DFT results

vdW-DF-cx predicts that Ta$_{3}$C$_{2}$ (P6$_{3}$/mmc, No. 194) (remark: doubtful: it includes the strain energy of another functional's geometry) has a formation enthalpy of -0.39 eV atom⁻¹.

GGA-PBEsol gives AlMo$_{4}$C$_{3}$ (P6$_{3}$/mmc, No. 194) a DOS within ~0.4 eV of E$_{F}$ of 0.662 states/eV per atom.

HSE06@PBE predicts that AlGa$_{2}$N$_{3}$ (Imm2, No. 44) ([010] axis strained uniaxially by -1%) has a calculated E$_{g}$ of 3.83 eV. In experiments on AlGa2N3 (alloy, P63mc), the band gap is 4.09 eV (film, photoluminescence peak).

rev-vdW-DF2 gives MoCoS$_{2}$Se$_{2}$ (Cm, No. 8) an atomic volume of 18.2 Å^3/atom.

GGA-PBE predicts that Cu$_{6}$Ca$_{2}$P$_{5}$ (I4/mmm, No. 139) ((001) biaxial strain, ε = -2%) (remark: doubtful) has a ⟨σ$_{∥}$⟩ (tension positive) of -3.347 GPa.

GGA-PBE predicts that Al$_{2}$InSc$_{4}$N$_{7}$ (R3m, No. 160) ([1$\bar{1}$00] axis strained uniaxially by -0.75%) has a cell parameter a of 3.129 Å, a cell length c of 53.43 Å, a crystal density of 4.888 g/cm3, a mean NN distance of 2.179 Å, a minimum distance from N to its nearest neighbors of 2.115 Å and a distance from N to its farthest first-shell neighbor of 2.303 Å.

MACE-MPA-0 (machine-learned potential) predicts that Rh2AuAg (P2/m) has a K$_{0}$ of 165 GPa.

LDA predicts that TiMo$_{3}$S$_{8}$ (P$\bar{6}$m2, No. 187) has a formation enthalpy of -1.25 eV atom⁻¹.

GGA-PBE gives RuAl2 (I4/mmm) (at 4 GPa) a relative change in volume ΔV/V$_{0}$ of -2.240 %.

GGA-PBE predicts that Cu$_{2}$Ni (Fm$\bar{3}$m, No. 225) has an atomic volume of 13.9 Å^3/atom.

PBE+D3(BJ) predicts that BiSbSe$_{3}$ (Pnma, No. 62) ([010] axis strained uniaxially by -2%) has a strain-induced change in total energy of 2.217 meV atom⁻¹ and a uniaxial stress (+ tensile, − compressive) of -1.327 GPa.

WC gives Al2NP (P-4m2) a DOS within ~0.2 eV of E$_{F}$ of 0.099 states/eV per atom.

PBEsol+U predicts that lutetium niobate (P2$_{1}$, No. 4) (remark: doubtful) has a hole conductivity effective mass (directional harmonic mean) of 1.968 m_e.

BLYP gives L12 Ru$_{3}$Nb a DOS within ~0.2 eV of E$_{F}$ of 1.225 states/eV per atom, an average Fermi velocity of 4.562 10⁵ m/s, an isotropic shear modulus μ (Hill approximation) of 109.0 GPa, a polycrystalline Young's modulus (Hill) of 283.4 GPa, a C11 of 333.1 GPa and a C12 of 188.1 GPa.

GGA-PBEsol predicts that zincblende SiGe has a longitudinal wave velocity of the polycrystalline aggregate of 6.340 km/s, a S-wave velocity of the polycrystalline material of 3.801 km/s and a Debye temperature from elastic constants of 450.6 K.

GGA-PBEsol gives VCaAsO$_{6}$ (Cm, No. 8) ((001) biaxial strain, ε = -1%) (remark: doubtful) a hole conductivity effective mass (directional harmonic mean) of 5.822 m_e.